Calculated properties

We ran r²SCAN on NpAsSe in P2_1/m, monoclinic and found that its avg. Bader charge (Np) is 1.70 e, its avg. Bader charge (As) is -0.55 e and its avg. Bader charge (Se) is -1.16 e.

When RbSb3Se5 (P21/c) is measured, the volume is 29.61 Å³/atom (diffraction). When RbSb3Se5 in Pnma, orthorhombic is calculated with r²SCAN+rVV10, the atomic volume is 31 Å³/atom.